Formula & Space group & Case & Method & Remark & Result & experiment \\
\hline
In4TeSeS2 & R3m, rhombohedral & - & rVV10 & - & lowest optical phonon at the zone centre (negative if imaginary) 18.43 cm⁻¹ & - \\
trigonal Mg$_2$Al$_2$Te$_4$Se & P$\bar{3}$m1 & +0.5% uniaxial strain along [1-100] & HSE06+D3 & doubtful: the cell may not be fully relaxed & lowest optical phonon at the zone centre (negative if imaginary) 26.18 cm⁻¹ & - \\
tetragonal SrPdCl$_4$ & I4/mcm & - & TM & - & formation energy -1.58 eV/atom & - \\
monoclinic BaAg$_2$TiF$_8$ & P2/m & - & DFT (PBEsol) & - & shear modulus (Hill average) 11.14 GPa; Young's modulus (Hill average) 30.43 GPa; Poisson's ratio (Hill average) 0.365; longitudinal speed of sound in a polycrystal 3.281 km/s; transverse speed of sound in a polycrystal 1.512 km/s & - \\
cubic Cu$_3$TaSe$_4$ & P$\bar{4}$3m & - & GW (G₀W₀@PBE) & - & computed smallest direct gap 1.270 eV & - \\
monoclinic Mg$_3$Pd$_6$Ag$_2$Au & C2/m & - & DFT (PBEsol) & - & computed band gap 0.00 eV & - \\
hexagonal TaRhCo & P6$_3$/mmc & +3% biaxial strain in the (0001) plane & rSCAN & - & density of states within about 0.2 eV of the Fermi level 0.971 states/eV per atom; energy relative to the unstrained cell 40.01 meV/atom; mean in-plane stress, positive in tension 14.95 GPa & - \\
CuAg2C3N3S3 & Cm & +2.4% biaxial strain in the (001) plane & DFT (PBEsol) & - & volume 20.5 Å³/atom & - \\
orthorhombic LaCu$_2$ZnHg & F222 & - & DFT (PBEsol) & - & volume 18.9 Å³/atom & - \\
monoclinic ordered Zr$_2$In$_{0.5}$Ga$_{0.5}$ & C2/m & - & r2SCAN meta-GGA & - & density of states within about 0.2 eV of the Fermi level 0.644 states/eV per atom & - \\
cubic K$_2$GeF$_6$ & Fm$\bar{3}$m & - & r2SCAN meta-GGA & - & volume 15.0 Å³/atom & K2GeF6 (P-3m1): volume = 14.13 Å³/atom (diffraction) \\
monoclinic ordered Sn$_{0.2}$Si$_{0.8}$ & C2/m & - & DFT-LDA & doubtful: the gap is so narrow that the bands may be crossed or inverted & computed smallest direct gap 0.326 eV & - \\
Mg2C & Fm-3m & -1.5% biaxial strain in the (001) plane & SevenNet-0+D3(BJ) (machine-learned potential) & - & volume 12.5 Å³/atom & - \\
tetragonal Cs$_3$AuI$_2$ & I4/mmm & on the lattice of Rb3AuI2 & rev-vdW-DF2 & without LO-TO splitting & highest zone-center phonon frequency 101 cm-1 & - \\
hexagonal Be$_2$Zr & P6/mmm & - & LAK & - & volume 14.0 Å³/atom & - \\
hexagonal Na$_3$Ca$_3$P$_2$Sb & P$\bar{6}$2m & - & DFT (PBEsol) & - & highest zone-centre vibration of the computed cell 247.3 cm⁻¹ & - \\